Computed values

* TiSiO₄ (space group P2, No. 3), +2.25% uniaxial strain along [010]: r2SCAN lattice parameter a 5.750 Å, b-axis length 5.376 Å, unit-cell parameter c 9.124 Å, ρ_calc 2.472 g/cc, average nearest-neighbor distance ⟨dNN⟩ 1.672 Å, shortest Ti nearest-neighbour distance 1.802 Å
* Ti₄TaC₅ (space group R3̄m, No. 166), +0.75% biaxial strain in the (0001) plane: PBEsol lattice parameter a 3.089 Å, unit-cell parameter c 37.21 Å, ρ_calc 7.007 g/cc, average nearest-neighbor distance ⟨dNN⟩ 2.165 Å, shortest C nearest-neighbour distance 2.150 Å, maximum first-shell bond length around carbon 2.194 Å
* MgZnSe2 (space group R3m), +3% uniaxial strain along [0001]: PBEsol lattice parameter a 4.051 Å, unit-cell parameter c 20.74 Å, ρ_calc 4.184 g/cc, average nearest-neighbor distance ⟨dNN⟩ 2.489 Å, shortest Mg nearest-neighbour distance 2.540 Å, maximum first-shell bond length around magnesium 2.620 Å
* La₂EuTe₄ (space group I4̄2d, No. 122): PBE+U lattice parameter a 9.758 Å, unit-cell parameter c 9.751 Å
* vacancy-ordered double perovskite TiRb₂Cl₆: PBEsol lattice parameter a 9.868 Å, ρ_calc 2.982 g/cc, average nearest-neighbor distance ⟨dNN⟩ 2.595 Å; vs experimental value: a = 9.94 Å (K2PtCl6 type (J1_1)), density 2.92 g/cm³ (298 K)
* LuLaO₃ (space group C2/m, No. 12), -1.5% uniaxial strain along [010]: PBE lattice parameter a 13.55 Å, b-axis length 3.783 Å, unit-cell parameter c 6.494 Å, ρ_calc 8.131 g/cc, average nearest-neighbor distance ⟨dNN⟩ 2.257 Å, shortest Lu nearest-neighbour distance 2.102 Å
* CoFe₇ (space group C2/m, No. 12), -1.5% uniaxial strain along [001]: PBE lattice parameter a 4.926 Å, b-axis length 16.15 Å, unit-cell parameter c 2.425 Å, ρ_calc 8.201 g/cc, average nearest-neighbor distance ⟨dNN⟩ 2.425 Å, shortest Co nearest-neighbour distance 2.425 Å
* PtPdGeSi (space group Pm, No. 6), -2.4% uniaxial strain along [001]: r2SCAN lattice parameter a 6.154 Å, b-axis length 3.640 Å, unit-cell parameter c 11.08 Å, ρ_calc 10.76 g/cc, average nearest-neighbor distance ⟨dNN⟩ 2.437 Å, shortest Ge nearest-neighbour distance 2.464 Å
* zinc-blende CdTe (space group F4̄3m, No. 216): PBE lattice parameter a 6.628 Å, ρ_calc 5.474 g/cc, average nearest-neighbor distance ⟨dNN⟩ 2.870 Å; vs experimental value: a = 6.481 Å, density 5.86 g/cm³ (300 K)
* Zr₅C₂N₃ (space group C2/m, No. 12), -0.75% uniaxial strain along [100]: r2SCAN lattice parameter a 10.30 Å, b-axis length 4.635 Å, unit-cell parameter c 7.323 Å, ρ_calc 6.978 g/cc, average nearest-neighbor distance ⟨dNN⟩ 2.296 Å, shortest Zr nearest-neighbour distance 2.287 Å
* Hg₂CdTe₃ (space group C2, No. 5): PBE lattice parameter a 7.904 Å, b-axis length 4.937 Å, unit-cell parameter c 10.55 Å, ρ_calc 7.253 g/cc, average nearest-neighbor distance ⟨dNN⟩ 2.740 Å, lattice angle β of the conventional cell 94.73 degrees
* AuCa₂As (space group Fm3̄m, No. 225): PBEsol lattice parameter a 7.150 Å, ρ_calc 6.397 g/cc, average nearest-neighbor distance ⟨dNN⟩ 3.096 Å, shortest Au nearest-neighbour distance 3.096 Å, maximum first-shell bond length around gold 3.096 Å
* W2N (space group P-31m), +1% biaxial strain in the (0001) plane: PBE lattice parameter a 5.233 Å, unit-cell parameter c 4.768 Å, ρ_calc 16.82 g/cc, average nearest-neighbor distance ⟨dNN⟩ 2.087 Å, shortest W nearest-neighbour distance 2.074 Å, maximum first-shell bond length around tungsten 2.132 Å; vs experimental value: unstrained W2N (cubic, Fm-3m): density 17.8 g/cm³ (298 K)
* CdAg (space group Pm3̄m, No. 221): r2SCAN lattice parameter a 3.348 Å, ρ_calc 9.751 g/cc, average nearest-neighbor distance ⟨dNN⟩ 2.899 Å; vs experimental value: a = 3.332 Å (cP2, 293 K)
* vacancy-ordered double perovskite Cs2SnCl6 (space group Fm-3m): PBEsol lattice parameter a 10.34 Å, ρ_calc 3.586 g/cc, average nearest-neighbor distance ⟨dNN⟩ 2.719 Å, shortest Sn nearest-neighbour distance 2.451 Å, maximum first-shell bond length around tin 2.451 Å; vs experimental value: a = 10.37 Å (K2PtCl6 type (J1_1))
* Nb₄Eu₅O₁₅ (space group P3̄m1, No. 164): PBE+U lattice parameter a 5.732 Å, unit-cell parameter c 11.66 Å